Simulation summary

Hf2S3Se, sheet / WC / computed smallest direct gap 0.968 eV
SnGe7Se8 in Cm, -1% uniaxial strain along [100] / rev-vdW-DF2 / computed smallest direct gap 0.823 eV
Ge2ZrSnO6 in Amm2 / LAK / computed smallest direct gap 2.035 eV
WSSe, freestanding sheet / PBE0@PBE / computed smallest direct gap 3.013 eV
beta-Zr2N2S, +2.25% [1-100]/[11-20] shear strain / PBE / computed smallest direct gap 1.650 eV
ordered AgTa0.5Nb0.5O3 in C2/c / PW91 / computed smallest direct gap 2.280 eV
CdP2 (cadmium diphosphide) in I4122 / HSE06@PBE / computed smallest direct gap 2.095 eV; vs expt.: CdP2 (P43212): band gap = 2.06 eV (single crystal, 300 K)
ordered In0.5Ga0.5P in P3m1, under biaxial strain of +1.6% in the (0001) plane, other dimensions fixed / WC+SOC / computed smallest direct gap 0.437 eV; vs expt.: unstrained In0.5Ga0.5P (alloy, F-43m): band gap = 1.9 eV (298 K, direct, random alloy (disordered Ga/In))
YLu2ScO6 in R3, +1% biaxial strain in the (11-20) plane, other dimensions held / PBEsol / computed smallest direct gap 4.130 eV
β-GaAlO3 in C2/m / HSE06@PBE / computed smallest direct gap 5.059 eV; vs expt.: GaAlO3 (alloy, R-3c): band gap = 6.45 eV (film, XPS energy-loss onset)
Ge2N2O in Cmc21, +2% uniaxial strain along [010] / HSE06@PBE / computed smallest direct gap 4.197 eV
ordered MoS0.5Se1.5, freestanding sheet, uniaxially strained by +4% along a shortest lattice vector, transverse dimensions unchanged / GFN1-xTB (tight binding) / computed smallest direct gap 1.124 eV
Cu3SbS4 in I-43m / HSE06 / computed smallest direct gap 1.658 eV; vs expt.: Cu3SbS4 (famatinite, I-42m): band gap = 0.74 eV (298 K)
ordered Ge0.9Si0.1 in R3m, ε_[11-20] = -2%, uniaxial / LDA (remark: doubtful: the gap is so narrow that the bands may be crossed or inverted) / computed smallest direct gap 0.140 eV
YTaO4 (yttrium tantalate) in Cmc21, under 10 GPa pressure / r2SCAN / computed smallest direct gap 4.193 eV; vs expt.: YTaO4 (C2/c) at ambient pressure: optical gap = 5.0 eV (single crystal, absorption edge from Tauc plots of polarized transmittance)
rhombohedral AlBiO3 / r2SCAN / computed smallest direct gap 3.482 eV